Task: estimate the DFT (r2SCAN) result for CaZnSn [P63mc] (at a pressure of 0.5 GPa).
Answer: average volume per atom 23.4 Å3/atom
When CaZnSn (P63mc) at ambient pressure is measured, the volume is 23.86 Å³/atom (diffraction).

Task: estimate the AM05 result for NbVF6 [I4/mmm].
Answer: net spin moment 0.00 μB/atom